First-principles data

K2HfTeO6 (space group Fm-3m) by r²SCAN -> magnetic moment 0.0 μB/atom
Tl knocked out of GaSb at −1% strain by PBEsol with the dimer method -> energy barrier for return 0.713 eV
Bi2Si6O15 (space group P63/m) by r²SCAN -> volumetric mass density 4.28 g cm⁻³, E_compound − E_competing phases 25 meV/atom, cohesive energy per atom 5.92 eV atom⁻¹
CsPt3 (space group P63/mmc) by PBE -> E_f -0.2 eV atom⁻¹
Li2SO4 (space group Cmcm) by r²SCAN -> computed bandgap 7.1 eV
RaBaO2 (space group Fd-3m) by r²SCAN -> Eb (hydrogenic donor) 2.74 meV, aB* of a hydrogen-like donor 40.4 angstrom, static permittivity εs in the screened Coulomb potential of a point charge 67.6
Th2Ni5Ru3P (space group Amm2) by PBE -> E_f -0.5 eV atom⁻¹
TiP2O7 (space group P21) by r2SCAN+rVV10 -> E_f -2.7 eV atom⁻¹
H3C–Si–CH2–Si–NH2 surface dimer under −1% strain by Quantum ESPRESSO (PBE, equivalent core) -> 2p core-level shift (CLS) of the left silicon atom 0.69 eV, Si 2p core-level shift of the right atom 0.79 eV
NaInO2 (space group I41/amd) by r²SCAN -> E_f -1.8 eV atom⁻¹
SiO2 (framework type CAN) at T = 360 K and p = 1 bar by PBE-D3(BJ) -> energy ΔE above the quartz-type phase 10.4 kJ/mol per T
α-AuSe (space group C2/m) by r2SCAN+D4 -> cell volume per atom 24 A^3/atom; vs observed: volume = 23.11 Å³/atom (diffraction)